When ScGaO3 (R-3c, #167) is calculated with DFT (PBEsol), the density is 5.246 g/cm³, the mean distance to the nearest neighbour is 1.973 Å, the lattice constant a is 5.281 Å, the lattice constant c is 12.79 Å and the mean distance from the Sc site to its 3 nearest neighbours is 2.009 Å.
We ran HSE06+BSE on SrPbMgH6 (P3m1, #156) and found that its reflectance at 589 nm is 25.82 % and its refractive index at 589 nm is 3.066.
When ordered In0.375Ga0.5Al0.125P (Pm, #6) is calculated with DFT (PBEsol), the mean electron mass is 0.12 m_e.
When AgCNS (C2/c) (-1.5% uniaxial strain along [100]) is calculated with evGW0@r²SCAN, the computed smallest direct gap is 4.226 eV.
We ran r²SCAN+rVV10 on WO2 (Pbcn) and found that its density of states within about 0.4 eV of the Fermi level is 0.247 states/eV per atom.
When C24H20Si (P-421c, #114) (+1% biaxial strain in the (110) plane) is calculated with HSE06+D3, the lattice constant a is 11.38 Å, the lattice constant c is 6.843 Å, the density is 1.260 g/cm³, the mean distance to the nearest neighbour is 1.129 Å, the shortest distance from H to its first shell of neighbours is 1.082 Å and the longest distance from H to its first shell of neighbours is 1.085 Å. Experimentally, unstrained C24H20Si (P-421c) has a = 11.448, c = 7.064 Å (293 K, diffraction).
We ran r2SCAN meta-GGA on Pb3ZnS4 (Pmn21, #31) and found that its hole mass (harmonic mean over directions) is 0.518 m_e.
We ran PBEsol+D3(BJ) on Au2C2N2SeS (Pm) and found that its computed smallest direct gap is 2.250 eV.
We ran rev-vdW-DF2 on GeC (P63/mmc) (-2.4% uniaxial strain along [0001]) (remark: without LO-TO splitting) and found that its top optical phonon is 843 cm-1.
We ran r²SCAN+D3(BJ) on Ge2S3H2 (R-3) (-1.5% biaxial strain in the (0001) plane) (remark: doubtful: two programs disagree under rev-vdW-DF2) and found that its hole mass (harmonic mean over directions) is 6.224 m_e.
We ran PET-OMAD-S (machine-learned potential) on AgInSiSe4 (I-4) and found that its volume is 24.9 Å³/atom.
When RbCl2 (I4/mmm, #139) is calculated with AM05, the hole mass (harmonic mean over directions) is 1.321 m_e.